Formula & Space group & System & Theory & Remark & Result & measured \\
\hline
FeCo3Hf2 & R-3m & - & SevenNet-l3i5 (machine-learned potential) & - & C44 41.32 GPa; VRH Poisson's ratio 0.370; vL (polycrystal) 4.518 km/s; isotropic aggregate VS 2.052 km/s; Debye temperature from elastic constants 287.3 K & - \\
SiC & P3m1 & uniaxially strained by +1% along [1-100] & Vashishta (force field) & - & atomic volume 10.3 A^3/atom & unstrained SiC (R3m): volume 10.36 Å³/atom (diffraction) \\
Al2NiRu & P4/mmm & - & DFT-LDA & doubtful: it includes the strain energy of another functional's geometry & ΔEf -0.69 eV atom⁻¹ & - \\
FeRh4La2P3 & P-4m2 & - & AM05 & - & DOS near EF (about ±0.2 eV) 0.601 states/eV per atom; electron spin polarization in an energy window around EF -8.01 %; highest spin magnetic moment among all atomic sites 2.662 Bohr magnetons & - \\
Sr3BaO3 & Imm2 & biaxially strained by -0.5% in the (001) plane & GLLB-SC & - & calculated direct gap Eg,dir 1.257 eV & - \\
Al2NaAgTe4 & I-4 & - & HSE & doubtful: it includes the strain energy of another functional's geometry & ΔEf -0.64 eV atom⁻¹ & - \\
Zn4Rh4MgLi3 & Cm & - & DFT-LDA & doubtful: it includes the strain energy of another functional's geometry & ΔEf -0.27 eV atom⁻¹ & - \\
C18H10Cl2O2S2 & P-1 & at a pressure of 3 GPa & GW (G₀W₀@HSE06) & - & calculated direct gap Eg,dir 2.883 eV & C18H10Cl2O2S2 (P-1) at ambient pressure: optical gap 2.08 eV (295 K, optical spectroscopy) \\
Co5Ca & P6/mmm & - & DFT-LDA & - & DOS near EF (about ±0.2 eV) 1.669 states/eV per atom; electron spin polarization in an energy window around EF -82.16 %; highest spin magnetic moment among all atomic sites 1.675 Bohr magnetons & - \\
W3MoO12 & Pmm2 & +0.5% biaxial strain in the (010) plane & SevenNet-l3i5 (machine-learned potential) & - & energy difference ΔE with respect to the unstrained lattice 0.497 meV/atom; ⟨σ∥⟩ (tension positive) 1.083 GPa & - \\
PbW3 & Pm-3n & biaxially strained by +1.5% in the (111) plane & r²SCAN+rVV10 & - & DOS near EF (about ±0.2 eV) 0.567 states/eV per atom; energy difference ΔE with respect to the unstrained lattice 7.197 meV/atom; ⟨σ∥⟩ (tension positive) 4.331 GPa & - \\
MgGe12 & - & sheet & GGA-PBEsol & - & ΔEf 0.60 eV atom⁻¹ & - \\
TaNbN2 & Imm2 & -2% biaxial strain in the (001) plane & PET-OMAD-S+D3(BJ) (machine-learned potential) & - & atomic volume 10.1 A^3/atom & - \\
Mo2W2S5Te3 & P3m1 & -2.4% axial strain along [11-20] at fixed cross-section & PBE0-1/3 & - & calculated direct gap Eg,dir 2.358 eV & - \\
IrNi5CuPd & Immm & - & MACE-MPA-0 (machine-learned potential) & - & ΔEf 0.04 eV atom⁻¹ & - \\
Ga2IrHf5 & I4/mmm & - & GGA-PBEsol & - & DOS near EF (about ±0.2 eV) 0.734 states/eV per atom; shear modulus (VRH average) 52.48 GPa; Young's modulus (Voigt–Reuss–Hill average) 139.8 GPa; C11 215.7 GPa; C12 106.7 GPa; C13 112.6 GPa & - \\